First-principles data

GGA-PBEsol run on monoclinic Ba3Sr2PbO6 (barium strontium lead oxide) [C2, monoclinic] finished: formation energy = -2.45 eV/atom
GGA-PBEsol run on tetragonal PdNbNO [P4/nmm, tetragonal], in the NbNiNO lattice finished: density of states within about 0.2 eV of the Fermi level = 0.372 states/eV per atom
CHGNet 0.3.0 (machine-learned potential) run on rhombohedral MnIn2AlO6 (manganese indium aluminum oxide) [R3, rhombohedral] finished: volume = 11.2 Å³/atom
r²SCAN run on tetragonal Ta2Ni3 intermetallic [P4/nmm, tetragonal], (001) plane strained biaxially by -1% finished: lattice constant a = 3.114 Å, lattice constant c = 13.74 Å, density = 13.41 g/cm³, mean distance to the nearest neighbour = 2.566 Å, shortest distance from Ni to its first shell of neighbours = 2.563 Å, longest distance from Ni to its first shell of neighbours = 2.648 Å
r²SCAN run on WC-type ruthenium monoboride, at p = 4.5 GPa finished: lattice constant a = 2.845 Å, lattice constant c = 2.837 Å, density = 9.342 g/cm³, mean distance to the nearest neighbour = 2.170 Å, shortest distance from B to its first shell of neighbours = 2.170 Å, longest distance from B to its first shell of neighbours = 2.170 Å; vs measured: RuB (P-6m2) at ambient pressure: a = 2.851, c = 2.855 Å (experimental value quoted from the source's ref. 10)
HSE run on ZrPt6Cu [P4/mmm], at 8 GPa finished: density of states within about 0.2 eV of the Fermi level = 0.581 states/eV per atom
r²SCAN run on tetragonal Ba2CoLiN (barium cobalt lithium nitride) [P4/mmm, tetragonal] finished: bulk modulus = 48 GPa
r²SCAN run on tetragonal Fe9Co2Ni intermetallic [P4/mmm, tetragonal] finished: density of states within about 0.4 eV of the Fermi level = 0.467 states/eV per atom, spin polarisation near the Fermi level = -43.66 %, shear modulus (Hill average) = 100.3 GPa, Young's modulus (Hill average) = 255.2 GPa, elastic constant C11 = 333.5 GPa, elastic constant C12 = 86.48 GPa